crystal, space group, system, functional, remark, result, lab value
ilmenite-type zinc metastannate, No. 148, "(0001) surface, 18.7 Å film", rigid-ion Morse (force field), -, surface energy σ 0.87 J m-2, -
VTiO₄, No. 1, "Va_V[0] defect, 36-atom cell", r²SCAN, doubtful, density of states N(E) averaged over approximately E_F ± 0.4 eV 0.100 states/eV per atom; spin polarisation in the vicinity of the Fermi level 73.37 %, -
ReW₆, No. 2, "Cr_Re defect, 1 in 4", PBEsol, -, substitutional energy 0.00 eV, -
Pd4Al3Ge, R3, "Sb substituting for Ge, 1 in 4", PBEsol, doubtful, density of states N(E) averaged over approximately E_F ± 0.4 eV 0.264 states/eV per atom, -
InCu₂ScO₄, No. 164, under -1% of biaxial strain in the (0001) plane, PBE, -, a 3.269 Å; length of lattice vector c 11.65 Å, -
Co₉WNbTa, No. 160, -, PET-OMat-S (machine-learned potential), -, bulk modulus B 228 GPa, -
corundum-type indium oxide, No. 167, "(0001) surface, 4.8 Å film", HSE06@PBE, -, calculated band gap 2.61 eV, "bulk In2O3 (corundum (α), R-3c): optical gap = 3.7 eV"
Al₂GaBSb₄, No. 156, "Zn_Al defect (site 1 of 2), 1 in 8", PBEsol, -, density of states N(E) averaged over approximately E_F ± 0.4 eV 0.113 states/eV per atom, -
ordered AlAs₀.₅Sb₀.₅, No. 160, -, PBE, -, elastic stiffness c13 28.69 GPa; elastic stiffness c33 115.0 GPa; elastic stiffness c44 29.36 GPa, -
β-LiAsSe₂, -, "(010) surface, 10.8 Å film", HSE06+D3(BJ), -, calculated band gap 1.43 eV, bulk LiAsSe2 (Cc): band gap = 1.11 eV (powder)
Pd12InPb3, Im-3m, -, MACE-MPA-0 (machine-learned potential), -, formation enthalpy -0.34 eV/atom, -
WMo3, R-3m, -, PBE, -, density of states N(E) averaged over approximately E_F ± 0.2 eV 0.583 states/eV per atom; average electron speed at the Fermi level 7.391 10⁵ m/s, -
Mg, R-3m, "neutral Mg vacancy (site 2 of 2), 27-atom cell", PBE, -, average nearest-neighbor outward relaxation at the defect site -0.026 Å; displacement d_max of the most displaced host atom 0.040 Å, -
TiThB₄, No. 65, "Lu_Th defect, 1 in 4", r²SCAN, -, density of states N(E) averaged over approximately E_F ± 0.4 eV 0.330 states/eV per atom, -
InC, No. 194, "(0001) surface, 12.5 Å film", WC, -, WF 4.41 eV, -
ordered Mg₀.₅Zn₀.₅Al₂O₄, No. 216, -, LDA+U, -, CBM effective mass 0.38 m₀, -